1. HgZn3S4 [P3m1], +1.5% biaxial strain in the (0001) plane: DFT (PBE) (remark: without LO-TO splitting) highest-frequency Γ mode without LO–TO splitting 316 cm^-1
2. Si-II: DFT (PBEsol) vL (polycrystal) 7.692 km/s, shear sound speed (polycrystalline) 4.048 km/s, θD from elastic constants 546.0 K [experiment: Si (Fd-3m): longitudinal speed of sound 8490 m/s (typical value), transverse speed of sound 5.41 km/s, Debye temperature 647 K]
3. VW2CN2 [Cm], +3% biaxial strain in the (010) plane: DFT (PBE) calculated band-gap energy 0.0 eV
4. cubic Na3AsSe3 [P213, no. 198], (001) plane strained biaxially by +2.4%, remaining dimensions unchanged: PET-MAD-S 1.6 (machine-learned potential) strain energy 3.990 meV/atom, mean in-plane normal stress in the tension-positive convention 0.975 GPa
5. orthorhombic europium zirconium fluoride (EuZrF6) [Cmme, no. 67]: PBE+U lattice constant a 7.674 angstrom, lattice constant b 11.04 angstrom, c-axis length 5.430 angstrom
6. Cs2SnI6 [Fm-3m], -2.25% uniaxial strain along [111]: PET-OMat-S (machine-learned potential) atomic volume 48 Å3/atom [experiment: unstrained Cs2SnI6 (Fm-3m): volume 43.67 Å³/atom (293 K, diffraction)]
7. monoclinic BiAsSb6Se12 [Pm, no. 6], +1% biaxial strain parallel to (001): HSE03 (remark: doubtful: the gap is so narrow that the bands may be crossed or inverted) calculated band-gap energy 0.0 eV
8. tetragonal LaOI [P4/nmm, no. 129]: DFT (PBEsol) atomic volume 26 Å3/atom [experiment: volume 26.12 Å³/atom (diffraction)]
9. tetragonal InGa2P2As [I-4m2, no. 119]: r2SCAN meta-GGA calculated band-gap energy 1.2 eV
10. monoclinic ZrTi3Si3Ge [Pm, no. 6]: r2SCAN meta-GGA atomic volume 16 Å3/atom
11. trigonal cadmium mercury sulfide (Cd2HgS3) [P3m1, no. 156]: DFT (PBEsol) electron band mass 0.05 m0
12. trigonal gallium indium nitride (Ga5InN6) [P3m1, no. 156], +1% biaxial strain parallel to (0001): DFT (PBE) hole eff. mass (directional harmonic avg.) 0.482 m0, strain energy 2.618 meV/atom, mean in-plane normal stress in the tension-positive convention 3.337 GPa